- Sc2AlN3 in P-3m1, no. 164: GW (G₀W₀@PBEsol) theoretical band gap E_g 1.4 eV
- GePb2C3 in C2/m, no. 12: PBEsol theoretical band gap E_g 0.0 eV
- RuCoNi2Ge4 in Pm, no. 6, (001) plane strained biaxially by +3%: PBE theoretical band gap E_g 0.0 eV
- Cd3In in Immm, no. 71, +1.6% uniaxial strain parallel to [100]: PBEsol theoretical band gap E_g 0.0 eV
- HfGeSi4N8 in I-4, no. 82, +1% uniaxial strain parallel to [001]: HSE06@PBE theoretical band gap E_g 3.9 eV
- Pb2SnNb3O9 in P-3m1, no. 164: revTPSS theoretical band gap E_g 0.0 eV
- ordered Bi2S1.5Te1.5 in R3m, no. 160, (0001) plane strained biaxially by +1%: PBE+D3(BJ) theoretical band gap E_g 0.3 eV; vs expt.: unstrained Bi2S1.5Te1.5 (alloy, R-3m): band gap = 0.2 eV (ARPES at 10-80 K)
- TaZrN2 in P4/mmm: TPSS theoretical band gap E_g 0.0 eV
- Pb6SeS2Te3 in P31m: HSE06 theoretical band gap E_g 1.4 eV
- half-Heusler HfNiSi, (001) plane strained biaxially by -2.25%: PBE theoretical band gap E_g 0.6 eV
- WMo3S8 in P-6m2: GW (G₀W₀@PBE) (remark: doubtful: the k-points may have missed a band edge, or a crossing of bands) theoretical band gap E_g 1.3 eV
- GeBiSbS4 in R3m, no. 160: HSE06 theoretical band gap E_g 0.4 eV
- TiV2NbO8 in Pmmm, no. 47, at 20 GPa: AM05+U theoretical band gap E_g 0.0 eV
- scandium tantalate in P-4m2, no. 115, at 7.5 GPa: PBEsol theoretical band gap E_g 2.5 eV
- RbBe2BO3F2 in R32, no. 155, at 5 GPa: HSE06@PBE theoretical band gap E_g 8.9 eV; vs expt.: RbBe2BO3F2 (R32) at ambient pressure: optical gap = 8.18 eV (UV absorption edge)
- ordered Cd0.5Hg0.5BeS2 in P3m1, no. 156: WC theoretical band gap E_g 0.9 eV
- InTe in Fm-3m, at 4 GPa: r2SCAN theoretical band gap E_g 0.0 eV; vs expt.: InTe (I4/mcm) at ambient pressure: band gap = 0.22 eV (polycrystal, optical absorption)
- Ba2InNbO6 in P4/mmm, -1% biaxial strain in the (001) plane: PBE theoretical band gap E_g 0.2 eV
- Ru2Co5Ni in P4/mmm: r2SCAN theoretical band gap E_g 0.0 eV
- InSbSe3 in Immm, no. 71: LAK theoretical band gap E_g 0.0 eV; vs expt.: InSbSe3 (Pnma): band gap = 0.92 eV (optical measurement)
- ordered Hf0.5Zr0.5GeO4 in I-4, no. 82: r2SCAN theoretical band gap E_g 4.7 eV
- ScNbSi in Fmmm, no. 69: WC theoretical band gap E_g 0.0 eV
- ordered Sn0.5Ge0.5Se in Pmc21, no. 26, (001) plane strained biaxially by -1.5%: HSE06@PBE theoretical band gap E_g 0.8 eV
- InAgO in P-42m, no. 111: HSE03 theoretical band gap E_g 0.0 eV